| Crystal | Symmetry | System | Theory | Remark | Result | experimental value |
|---|---|---|---|---|---|---|
| monoclinic Cd2Mg2Se3Te | Cm | - | PBE | - | a 14.59 Å; b-axis lattice constant 4.404 Å; c-axis length 7.579 Å; theoretical density 4.423 g/cm3; mean nearest-neighbour distance 2.647 Å; conventional unit-cell parameter β 100.4 ° | - |
| trigonal WSSe | P-3m1 | ordered, space group P-3m1, 10% unlike pairs | r²SCAN+rVV10 | doubtful: it includes the strain energy of another functional's geometry | relative energy E_rel (reference: P3m1 ordering) -0.462 meV atom⁻¹ | - |
| orthorhombic AlSc2YN4 | Cccm | - | r²SCAN | - | directional harmonic mean hole mass ⟨1/mh*⟩⁻¹ 0.368 m_e | - |
| matlockite-type BaFBr | - | - | HSE06@PBE | - | calculated Eg (direct) 5.993 eV | optical gap 7.6 eV (excitation spectrum threshold) |
| orthorhombic PtCoFe6 | Amm2 | - | PET-OMat-S (machine-learned potential) | - | E_f -0.1 eV per atom | - |
| BiSb | Fm-3m | - | PBE | doubtful | DOS within ~0.2 eV of EF 0.168 states/eV per atom | - |
| orthorhombic Co2Mn3Si3 | Cmcm | - | PBE | - | largest atomic spin magnetic moment 1.980 μ_B | - |
| monoclinic Co5Pd3Si8 | Cm | ε = +3% along [100], all other strain components zero | PBE | - | mean nearest-neighbour distance 2.324 Å; minimum first-shell coordination distance d_min of Si 2.261 Å; maximum distance from Si to its first-shell neighbors 2.717 Å | - |
| 1T-platinum diselenide | - | - | LDA | - | DOS within ~0.2 eV of EF 0.265 states/eV per atom; average electron speed at the Fermi level 4.834 10⁵ m/s | - |
| rhombohedral AlInO3 | R3c | (0001) in-plane biaxial strain of +2.25% | PBEsol | - | average volume per atom 11 A^3/atom | - |
| tetragonal Al8Mn4Zr | I4/mmm | under an applied pressure of 8 GPa | r²SCAN | - | calculated electronic band gap 0.0 eV | - |
| monoclinic Fe2Mn2Sc2O9 | P21/c | - | r²SCAN | - | largest atomic spin magnetic moment 4.040 μ_B | - |